First-principles data

According to r2SCAN meta-GGA, Co2Rh4GaAl (P4/mmm) has a Fermi-level DOS projected onto Co 3d orbitals (per eV per Co atom) of 0.67, a Fermi-level DOS projected onto Rh 4d orbitals (per eV per Rh atom) of 0.20, a Fermi-level DOS projected onto Ga 4s orbitals (per eV per Ga atom) of 0.022, a Fermi-level DOS projected onto Ga 4p orbitals (per eV per Ga atom) of 0.093 and a Fermi-level DOS projected onto Al 3p orbitals (per eV per Al atom) of 0.084. According to r2SCAN shifted to the HSE06 gap, TiMg₃SrN₄ (Cm) has a direct absorption onset at α = 1 μm⁻¹ of 3.56 eV, a theoretical absorption edge offset above Eg of 0.18 eV, a direct absorption onset at α = 10 μm⁻¹ of 3.62 eV, an α at 589 nm (direct transitions only) of 0.00 per μm and an ideal PCE at 0.5 μm absorber thickness (direct transitions only) of 1.0 %. At the r2SCAN meta-GGA level, MgLa₂C (P6₃/mmc) shows an atomic volume of 27.8 Å³ per atom. At the r2SCAN+rVV10 level, C₉H₁₃Cl₂N₃O (P1̄) shows an E(VB) − E(VB−1) of 0.07 eV. Measurements on WPbO4 (I41/a) find a refractive index of 2.27 (at 589 nm, in the basal plane) and a refractive index of 2.19 (stolzite, at 589 nm, along c). At the r2SCAN shifted to the HSE06 gap level, stolzite (WPbO₄) shows an ordinary refractive index at 589 nm of 2.25 and a refractive index along the c axis at 589 nm of 2.18. At the r2SCAN meta-GGA level, PrCr4Al8 (I4/mmm) shows a maximum atomic-sphere spin moment excluding 4f moments of 2.99 μB and a ΔE (lowest non-altermagnetic order minus lowest altermagnetic order) of -196 meV per magnetic atom. At the r2SCAN meta-GGA level, NiLa₄B₁₄ (P4/mnc) shows a colour parameter L* of 68, a CIELAB a* (+ red, − green) of 1, a colour coordinate b* of 4 and a C*ab of 4. According to r2SCAN with spin–orbit coupling, Cd3MnS4 (P-43m) has a MAE density of 0.022 MJ/m³ and an anisotropy energy E_ani of 0.027 meV per magnetic atom. According to r2SCAN meta-GGA, Al₂Sr₃SbO₉ (P3̄m1) has a bulk modulus B of 173 GPa. At the r2SCAN meta-GGA level, ScTbGe (I4/mmm) shows a density of states at the Fermi energy of 0.54 per eV per atom. According to r2SCAN meta-GGA, Ca2Pd5Zn5 (Pmmm) has a dNN(Pd–Zn) of 2.57 Å and a dNN(Ca–Pd) of 2.94 Å. According to r2SCAN meta-GGA, RbSb₂F₇ (P2₁/c) has a non-SOC r2SCAN band gap of 4.84 eV. According to r2SCAN meta-GGA, V₈Ta₃Ti (P3m1) has an atomic volume of 14.8 Å³ per atom. At the r2SCAN meta-GGA level, La2Ru3Al (P63/mmc) shows a maximum ρλ over the transport axes of 20.8 ×10⁻¹⁶ Ω m² and a charge-current spin polarization Pj of 10 %. At the r2SCAN shifted to the HSE06 gap level, AlZnLa₃S₇ (P6₃) shows a direct absorption onset at α = 1 μm⁻¹ of 3.61 eV, a theoretical absorption edge offset above Eg of 0.29 eV, a direct absorption onset at α = 10 μm⁻¹ of 4.05 eV, an α at 589 nm (direct transitions only) of 0.00 per μm and an ideal PCE at 0.5 μm absorber thickness (direct transitions only) of 0.7 %. According to r2SCAN+U, SnNiRb₂F₆ (Fm3̄m) has a formation energy of -2.61 eV/atom. At the r2SCAN+rVV10 level, Y5Sb4Se (I4/mmm) shows an Y 4d PDOS per atom integrated over occupied states of 2.0, a mean energy of the filled yttrium 4d states measured from the Fermi level of -3.13 eV, a Sb 5s PDOS per atom integrated over occupied states of 1.5, a mean energy of the filled antimony 5s states measured from the Fermi level of -9.60 eV, a Sb 5p PDOS per atom integrated over occupied states of 3.9 and a mean energy of the filled antimony 5p states measured from the Fermi level of -2.72 eV. At the r2SCAN+rVV10 level, La₄P₃Te (P6₃/mmc) shows a Fermi-level DOS projected onto La 5d orbitals (per eV per La atom) of 0.38, a Fermi-level DOS projected onto La 4f orbitals (per eV per La atom) of 0.043, a Fermi-level DOS projected onto P 3p orbitals (per eV per P atom) of 0.049, a Fermi-level DOS projected onto Te 5s orbitals (per eV per Te atom) of 0.002 and a Fermi-level DOS projected onto Te 5p orbitals (per eV per Te atom) of 0.028. According to r2SCAN meta-GGA, BaLaAl2Ge2 (P-3m1) has an average interband ε₂ between 800 and 2500 nm of 20. According to r2SCAN meta-GGA, MoW₆Nb (P4/mmm) has a dNN(W–Mo) of 2.75 Å, a W–W nearest-neighbor distance of 2.75 Å and a dNN(Nb–W) of 2.76 Å. At the r2SCAN meta-GGA level, Ru₂AcSi₂ (I4/mmm) shows a dNN(Ru–Si) of 2.38 Å and a dNN(Ac–Ru) of 3.37 Å. According to r2SCAN meta-GGA, Sc6InGa2 (Immm) has a C11 of 126 GPa, a C12 of 40.8 GPa, a C13 of 45.2 GPa, a C22 of 124 GPa, a C23 of 48.4 GPa and a C33 of 129 GPa. At the r2SCAN meta-GGA level, AlWGe (Fdd2) shows an absorptive part of the interband relative permittivity at 3 eV of 15 and an absorptive part of the interband relative permittivity at 5 eV of 20. At the r2SCAN meta-GGA level, trigonal K₂GeF₆ shows a C11 of 69.1 GPa, a C12 of 24.0 GPa, a C13 of 17.2 GPa, a C33 of 55.0 GPa, a C44 of 11.6 GPa and a C14 of -4.5 GPa.